cubic AlLiLu$_4$Se$_8$ in #216, -1.2% equibiaxial strain in (110) | PET-MAD-S 1.6 (machine-learned potential) | strain energy E$_s$: 2.248 meV/atom | average in-plane normal stress (+ tensile, − compressive): -1.148 GPa
trigonal MgO$_3$Zn$_2$ in #156 | HSE06@PBE | calculated band gap E$_g$: 3.0 eV [experiment: MgO3Zn2 (alloy, P63mc): band gap = 3.99 eV (film, optical transmission)]
CeCu₂Ge₂ in I4/mmm, (001) in-plane biaxial strain of +2.25% | DFT (PBE) (remark: doubtful) | density of states within about 0.2 eV of the Fermi energy: 1.332 states/eV per atom | near-E$_F$ spin polarization: 70.07 %
w-boron nitride in #186, uniaxially strained by -2.4% along [1-100] | DFT (PBE) | mean strain normal to the load axis: 0.241 %
rhombohedral CoNi$_6$Pt in #166 | SevenNet-l3i5 (machine-learned potential) (remark: without LO-TO splitting) | highest-frequency Γ mode without LO–TO splitting: 251 1/cm
cubic Al$_2$LiRh in #225 | DFT (PBE) | volume per atom: 14 Å3/atom [experiment: volume = 13.35 Å³/atom (diffraction)]
tetragonal O$_2$PbSSn in #107 | SevenNet-0 (machine-learned potential) | softest optical mode frequency at q = 0 (negative if unstable): -138.2 1/cm
GaAl3N4 in P-43m, -0.8% biaxial strain in the (001) plane | HSE06@PBE | calculated band gap E$_g$: 4.6 eV [experiment: Al0.75Ga0.25N (alloy, wurtzite, P63mc): band gap = 5.25 eV (film, 300 K, deep-UV photoluminescence)]
orthorhombic C$_3$Si$_2$Sn$_3$ in #38, at p = 9 GPa | DFT (PBE) | calculated band gap E$_g$: 0.0 eV
orthorhombic RuSiTa in #46 | r2SCAN meta-GGA | volume per atom: 15 Å3/atom
19H-carborundum | DFT (PBEsol) | calculated band gap E$_g$: 1.9 eV [experiment: SiC (phase not stated): band gap = 2.3 eV (298 K, one of two polymorphs)]
sapphire (aluminium oxide), -1.2% equibiaxial strain in (0001) | DFT-LDA | strain energy E$_s$: 4.760 meV/atom | average in-plane normal stress (+ tensile, − compressive): -7.397 GPa
rhombohedral B$_5$Gd$_6$Ti$_2$ in #166 | PBE+U | calculated E$_{CBM}$ − E$_{VBM}$ over the mesh k-points only (may exceed the true E$_g$, taken as 0 if below 0.1 eV): 0.00 eV
trigonal La$_3$Mn$_5$O$_{14}$Ti in #150 | PBE+U | heat of formation: -2.7 eV/atom
orthorhombic ordered Ta$_{0.5}$Nb$_{0.5}$P in #25, uniaxially strained by +1% along [010] | MACE-MPA-0 (machine-learned potential) | strain energy E$_s$: 1.412 meV/atom | tension-positive uniaxial stress: 2.899 GPa
monoclinic InLuO$_7$Si$_2$ in #5 | r2SCAN meta-GGA | effective mass of electrons: 0.45 mₑ
delafossite CuO$_2$Pr, uniaxially strained by +2% along [1-100] | DFT (PBE) | volume per atom: 17 Å3/atom [experiment: unstrained CuO2Pr (R-3m): volume = 17.34 Å³/atom (diffraction)]
orthorhombic Ga$_4$N$_3$P in #38 | PET-OMat-S (machine-learned potential) (remark: without LO-TO splitting) | highest-frequency Γ mode without LO–TO splitting: 572 1/cm
monoclinic ordered Ge$_{0.5}$Si$_{0.5}$O$_2$ in #5 | DFT (PBE) | heat of formation: -2.2 eV/atom
In2STe2, sheet | MACE-MPA-0 (machine-learned potential) | softest optical mode frequency at q = 0 (negative if unstable): -36.19 1/cm
monoclinic LiNa$_2$S$_6$Sc$_3$ in #10 | DFT (PBE) | ρ: 2.823 g/cm^3 | average nearest-neighbor distance: 2.556 Å | unit-cell parameter a: 6.399 Å | lattice parameter b: 3.806 Å | length of lattice vector c: 9.192 Å | lattice angle β of the conventional cell: 92.51 degrees
BrSbTa, 2D sheet | DFT (PBE) | average nearest-neighbor distance: 2.758 Å | geometric thickness (center to center of the outermost atoms): 4.089 Å | unit-cell parameter a: 3.311 Å | avg. NN distance at the Sb site (3 neighbors): 2.933 Å
InCu7O4 in C2/m | DFT (PBE) (remark: doubtful: it includes the strain energy of another functional's geometry) | heat of formation: -0.4 eV/atom
tetragonal potassium tetrafluoropalladate(II) in #123 | DFT (PBEsol) | softest optical mode frequency at q = 0 (negative if unstable): 101.9 1/cm | one-third of the trace of the high-frequency dielectric tensor: 2.320 | directionally averaged long-wavelength refractive index: 1.523
orthorhombic ordered Ba$_{0.5}$Sr$_{0.5}$HfO$_3$ in #25, +1% equibiaxial strain in (100) | DFT (PBE) | strain energy E$_s$: 2.999 meV/atom
orthorhombic CoNi$_4$Y in #65 | r2SCAN meta-GGA | net magnetic moment μ: 0.5 Bohr magnetons per atom
trigonal AlLa$_2$O$_6$Y in #156 | PBE0 | calculated min. direct gap: 5.196 eV
orthorhombic TiW in #65, uniaxially strained by +1.2% along [001] | DFT (PBE) | softest optical mode frequency at q = 0 (negative if unstable): 142.6 1/cm
B12GeC2 in Cm, +2.4% uniaxial strain along [001], other dimensions held | DFT (PBEsol) | average nearest-neighbor distance: 1.671 Å | minimum first-shell coordination distance d$_{min}$ of Ge: 2.026 Å | longest center-to-vertex distance in the Ge coordination polyhedron: 2.134 Å
trigonal Al$_2$Ni in #164, +1% equibiaxial strain in (0001) | MEAM (force field) | softest optical mode frequency at q = 0 (negative if unstable): 210.4 1/cm
Hf8Al2C3N3 in P3m1 | DFT (PBEsol) | density of states within about 0.4 eV of the Fermi energy: 0.318 states/eV per atom
GaBAs2 in P-4m2 | HSE06@PBE | calculated band gap E$_g$: 1.0 eV